Computed values

Be2 Mg1 Se3 [Cc, no. 9] by DFT (PBEsol) → volume 19.6 Å³ per atom
Ag1 H2 N1 [P-421m, no. 113] by rVV10 → volume 9.7 Å³ per atom
C1 Ga1 N1 Si1 [P3m1, no. 156] by WC → volume 11.0 Å³ per atom
KNbO3 [R-3] by DFT (PBEsol) → volume 15.0 Å³ per atom; vs measured: KNbO3 (P4mm): volume 12.98 Å³/atom (diffraction)
Zr2SnAsTe2 [P-4m2] by HSE06+D3(BJ) → volume 21.8 Å³ per atom
S1 Se3 Sr4 [Pmmm, no. 47] by DFT (PBEsol) → volume 28.9 Å³ per atom
Al1 In1 N4 Sc2 [P2/m, no. 10] by PET-OMAD-S (machine-learned potential) → volume 10.8 Å³ per atom
potassium ozonide [P21, no. 4] by DFT-LDA → volume 13.6 Å³ per atom; vs measured: KO3 (I4/mcm): volume 16.64 Å³/atom (253 K, diffraction)
Na2 O4 Si1 Sr1 [I-42m, no. 121] by hybrid DFT (HSE06) → volume 13.2 Å³ per atom
B6 Nb1 Ta2 [P6/mmm, no. 191] by mBEEF → volume 9.0 Å³ per atom
LaSnSbO6 [P312] by DFT (r2SCAN) → volume 14.3 Å³ per atom
CoB [Pnma] by BLYP → volume 8.1 Å³ per atom; vs measured: volume 7.86 Å³/atom (diffraction)
MgCd2ZnSTe3 [Amm2] by DFT (PBEsol) → volume 29.7 Å³ per atom
Br4 Mg1 Pb1 [P2/m, no. 10] by HSE06+D3(BJ) → volume 29.8 Å³ per atom
Ge3 La4 Sn1 [Cm, no. 8], -1% biaxial strain in the (010) plane by HSE12s → volume 27.9 Å³ per atom
Al1 Ga2 In1 Sb4 [Amm2, no. 38], -1% biaxial strain in the (100) plane by DFT (PBEsol) → volume 29.8 Å³ per atom
S2 Se4 Zr3 [P-3m1, no. 164], -1% biaxial strain in the (0001) plane by DFT-LDA → volume 22.6 Å³ per atom
C5 Mo1 Si3 Ta1 [R3m, no. 160] by DFT (r2SCAN) → volume 11.6 Å³ per atom
In3 Ni3 Rh3 Sc2 Y1 [Imm2, no. 44] by SG4 → volume 16.1 Å³ per atom
O1 Sc2 [P63mc, no. 186] by BEEF-vdW → volume 15.8 Å³ per atom
Cu1 Ge1 Si1 Ti1 [P4/nmm, no. 129] by hybrid DFT (HSE06) → volume 14.3 Å³ per atom
Al1 N2 Sc1 [I41/amd, no. 141], -0.75% biaxial strain in the (001) plane by DFT (r2SCAN) → volume 9.9 Å³ per atom
Mg1 O4 Ti2 [Fd-3m, no. 227], -1% uniaxial strain along [001] by PET-MAD-S 1.6 (machine-learned potential) → volume 10.8 Å³ per atom
Hf1 Nb1 O4 [I41md, no. 109] by DFT (PBEsol) → volume 12.1 Å³ per atom
Br6 K2 Th1 [P-31m, no. 162], -1% uniaxial strain along [11-20] by PET-OMat-S+D3(BJ) (machine-learned potential) → volume 39.3 Å³ per atom
Au1 La2 Si2 Zn1 [P-6m2, no. 187] by PET-OMAD-S (machine-learned potential) → volume 22.2 Å³ per atom
B3 V2 [Cmcm, no. 63], +2% uniaxial strain along [100] by DFT (PBEsol) → volume 8.2 Å³ per atom; vs measured: unstrained B3 V2 (Cmcm): volume 8.41 Å³/atom (diffraction)
rhombohedral LaFeO3 [R-3c] by BEEF-vdW (remark: doubtful) → volume 12.0 Å³ per atom; vs measured: LaFeO3 (Pnma): volume 12.10 Å³/atom (50 K, diffraction)
zirconium monosulfide [P-62m, no. 189] by OFR2 → volume 19.5 Å³ per atom; vs measured: ZrS (P4/nmm): volume 19.88 Å³/atom (diffraction)
Cs1 H4 K3 O4 [P1, no. 1] by DFT (r2SCAN) → volume 15.1 Å³ per atom
Al5 As3 N1 P1 [Cm, no. 8] by hybrid DFT (HSE06) → volume 19.2 Å³ per atom
Mg1 O3 Zn2 [I-4m2, no. 119], at 6 GPa by TM → volume 11.5 Å³ per atom